Calculated properties

Within EAM (force field), tetragonal AgAu (P4/mmm) is found to have a Voigt–Reuss–Hill shear modulus of 34.50 GPa, a VRH-averaged elastic modulus E of 95.49 GPa and a ΔE_mix vs. Fm-3m Au and Fm-3m Ag of 1.003 meV per atom.
Within PET-OMAD-S (machine-learned potential), RuMoIr2Si8 (P2/m) (remark: doubtful: it relaxed to a cell whose proportions differ from the given one's by over 8%) is found to have a Voigt–Reuss–Hill shear modulus of 38.46 GPa, a VRH-averaged elastic modulus E of 105.0 GPa, a max. Γ phonon freq. (computed cell) of 401.6 1/cm and a ΔH_mix relative to RuMo3Si8 (Cmmm) and RuIr3Si8 (Cmmm) of 69.37 meV per atom.
tetragonal Ag2NiSn (P4/nmm) was studied in SevenNet-l3i5 (machine-learned potential) (remark: doubtful: it relaxed to a cell whose proportions differ from the given one's by over 8%), where its Voigt–Reuss–Hill shear modulus equals 9.29 GPa, its VRH-averaged elastic modulus E equals 26.93 GPa, its elastic constant C11 equals 119.0 GPa, its elastic constant C12 equals 76.79 GPa, its elastic constant C13 equals 79.86 GPa and its elastic constant C33 equals 96.75 GPa.
trigonal CdZn5S6 (P3m1) was studied in LDA, where its Voigt–Reuss–Hill shear modulus equals 32.10 GPa, its VRH-averaged elastic modulus E equals 85.12 GPa, its elastic constant C11 equals 124.3 GPa, its elastic constant C12 equals 61.70 GPa, its elastic constant C13 equals 51.51 GPa and its elastic constant C33 equals 158.0 GPa.
rhombohedral CoCuSi4 (R-3m) was studied in PET-OMat-S (machine-learned potential), where its Voigt–Reuss–Hill shear modulus equals 38.07 GPa, its VRH-averaged elastic modulus E equals 104.2 GPa, its elastic constant C11 equals 186.3 GPa, its elastic constant C12 equals 114.4 GPa, its elastic constant C13 equals 101.9 GPa and its elastic constant C33 equals 179.6 GPa.
monoclinic Ga6As2Sb3P (Cm) was studied in MACE-MPA-0+D3(BJ) (machine-learned potential), where its Voigt–Reuss–Hill shear modulus equals 31.76 GPa, its VRH-averaged elastic modulus E equals 81.87 GPa, its max. Γ phonon freq. (computed cell) equals 325.4 1/cm and its ΔH_mix relative to Ga3AsSb2 (Cmc21) and Ga3AsP2 (Cmc21) equals 23.28 meV per atom.
monoclinic ScYN2 (C2) was studied in GGA-PBE, where its Voigt–Reuss–Hill shear modulus equals 129.3 GPa and its VRH-averaged elastic modulus E equals 310.9 GPa.
orthorhombic HfZr2Ti3NiAl2 (Amm2) was studied in SevenNet-0 (machine-learned potential), where its Voigt–Reuss–Hill shear modulus equals 17.44 GPa, its VRH-averaged elastic modulus E equals 49.48 GPa, its max. Γ phonon freq. (computed cell) equals 276.3 1/cm and its ΔH_mix relative to Hf3Ti3NiAl2 (Amm2) and Zr3Ti3NiAl2 (Amm2) equals 9.399 meV per atom.
Within GFN1-xTB (tight binding), monoclinic SnPbSi4Ge6 (C2) is found to have a Voigt–Reuss–Hill shear modulus of 28.84 GPa, a VRH-averaged elastic modulus E of 75.94 GPa and a max. Γ phonon freq. (computed cell) of 437.1 1/cm.
Within SevenNet-l3i5 (machine-learned potential), AuCuSn2 (Pnnm) is found to have a Voigt–Reuss–Hill shear modulus of 17.49 GPa and a VRH-averaged elastic modulus E of 48.68 GPa.
Within SevenNet-0 (machine-learned potential), trigonal Ga5Al3N3SbAs4 (P3m1) is found to have a Voigt–Reuss–Hill shear modulus of 15.04 GPa, a VRH-averaged elastic modulus E of 41.88 GPa, an elastic constant C11 of 80.36 GPa, an elastic constant C12 of 57.61 GPa, an elastic constant C13 of 53.10 GPa and an elastic constant C33 of 97.03 GPa.
orthorhombic Ba2AlAs (Amm2) was studied in SevenNet-l3i5 (machine-learned potential), where its Voigt–Reuss–Hill shear modulus equals 14.54 GPa, its VRH-averaged elastic modulus E equals 36.11 GPa, its ν_VRH equals 0.242, its longitudinal sound speed in the polycrystalline material equals 3.083 km s⁻¹, its transverse acoustic velocity vT in polycrystalline form equals 1.798 km s⁻¹ and its ΘD (elastic) equals 181.9 K.
rutile-type magnesium dihydride was studied in GGA-PBEsol, where its Voigt–Reuss–Hill shear modulus equals 32.75 GPa, its VRH-averaged elastic modulus E equals 81.25 GPa, its elastic constant C11 equals 68.99 GPa, its elastic constant C12 equals 41.74 GPa, its elastic constant C13 equals 31.58 GPa and its elastic constant C33 equals 133.6 GPa.
Within SevenNet-0 (machine-learned potential), rhombohedral Ca3MgTe8 (R-3) is found to have a Voigt–Reuss–Hill shear modulus of 3.60 GPa, a VRH-averaged elastic modulus E of 10.42 GPa, a max. Γ phonon freq. (computed cell) of 190.8 1/cm, a ΔH_mix relative to MgTe2 (Pa-3) and CaTe2 (Pa-3) of 0.944 meV per atom, a ν_VRH of 0.448 and a longitudinal sound speed in the polycrystalline material of 2.863 km s⁻¹.
Sc2AlN3 (Immm) was studied in PET-OMat-S (machine-learned potential), where its Voigt–Reuss–Hill shear modulus equals 146.7 GPa, its VRH-averaged elastic modulus E equals 356.8 GPa, its ν_VRH equals 0.216, its longitudinal sound speed in the polycrystalline material equals 9.882 km s⁻¹, its transverse acoustic velocity vT in polycrystalline form equals 5.947 km s⁻¹ and its ΘD (elastic) equals 891.3 K.
Within PET-OMAD-S (machine-learned potential), Zr3WRu2Si3 (Amm2) is found to have a Voigt–Reuss–Hill shear modulus of 98.25 GPa, a VRH-averaged elastic modulus E of 250.5 GPa, a ν_VRH of 0.275, a longitudinal sound speed in the polycrystalline material of 6.036 km s⁻¹, a transverse acoustic velocity vT in polycrystalline form of 3.364 km s⁻¹ and a ΘD (elastic) of 444.3 K.
Within MACE-MPA-0 (machine-learned potential), orthorhombic CoNiB (Fmmm) is found to have a Voigt–Reuss–Hill shear modulus of 107.8 GPa and a VRH-averaged elastic modulus E of 281.7 GPa.
Within SevenNet-0 (machine-learned potential), monoclinic Mg2SnSiN4 (P21) is found to have a Voigt–Reuss–Hill shear modulus of 71.49 GPa, a VRH-averaged elastic modulus E of 183.4 GPa, a max. Γ phonon freq. (computed cell) of 812.0 1/cm, a ν_VRH of 0.283, a longitudinal sound speed in the polycrystalline material of 7.516 km s⁻¹ and a transverse acoustic velocity vT in polycrystalline form of 4.137 km s⁻¹.
orthorhombic FeCoNi (Imm2) was studied in MACE-MPA-0 (machine-learned potential), where its Voigt–Reuss–Hill shear modulus equals 72.19 GPa, its VRH-averaged elastic modulus E equals 190.0 GPa, its ν_VRH equals 0.316, its longitudinal sound speed in the polycrystalline material equals 5.610 km s⁻¹, its transverse acoustic velocity vT in polycrystalline form equals 2.910 km s⁻¹ and its ΘD (elastic) equals 432.6 K. In the lab, FeCoNi (Fm-3m) shows a Poisson's ratio of 0.35 (polycrystal). In the lab, FeCoNi (fcc, Fm-3m) shows a shear modulus of 62.1 GPa and a Young's modulus of 162.3 GPa (tensile test).
Within PET-OMat-S (machine-learned potential), zinc-blende CdS (F-43m) is found to have a Voigt–Reuss–Hill shear modulus of 18.52 GPa, a VRH-averaged elastic modulus E of 49.81 GPa, an elastic constant C11 of 67.72 GPa, an elastic constant C12 of 46.35 GPa, an elastic constant C44 of 26.77 GPa and a ν_VRH of 0.345. In experiments on CdS (P63mc), the Young's modulus is 41 GPa (polycrystal, 298 K) and the Poisson's ratio is 0.364 (isotropic average of measured elastic constants). In experiments on CdS (hexagonal, P63mc), the shear modulus is 15 GPa (293 K, polycrystal average from single-crystal data).
Within r²SCAN, trigonal ordered Ge0.25Si0.75 (P3m1) is found to have a Voigt–Reuss–Hill shear modulus of 65.76 GPa, a VRH-averaged elastic modulus E of 158.9 GPa, an elastic constant C11 of 189.7 GPa, an elastic constant C12 of 48.94 GPa, an elastic constant C13 of 30.98 GPa and an elastic constant C33 of 216.3 GPa.
Si4Ge3C (P-43m) was studied in PET-OMat-S (machine-learned potential), where its Voigt–Reuss–Hill shear modulus equals 50.49 GPa, its VRH-averaged elastic modulus E equals 127.8 GPa, its ΔH_mix relative to SiGe (F-43m) and SiC (F-43m) equals 251.9 meV per atom, its ν_VRH equals 0.266, its Vickers hardness (empirical model) equals 7.625 GPa and its longitudinal sound speed in the polycrystalline material equals 6.412 km s⁻¹.
Within MACE-MPA-0 (machine-learned potential), tetragonal MoW3Pt6Au6 (I4mm) is found to have a Voigt–Reuss–Hill shear modulus of 46.82 GPa, a VRH-averaged elastic modulus E of 130.2 GPa and a max. Γ phonon freq. (computed cell) of 159.6 1/cm.
rhombohedral ScBi2AlO6 (R3) was studied in MACE-MPA-0+D3(BJ) (machine-learned potential), where its Voigt–Reuss–Hill shear modulus equals 58.91 GPa, its VRH-averaged elastic modulus E equals 150.4 GPa, its elastic constant C11 equals 235.0 GPa, its elastic constant C12 equals 112.5 GPa, its elastic constant C13 equals 48.21 GPa and its elastic constant C33 equals 162.4 GPa.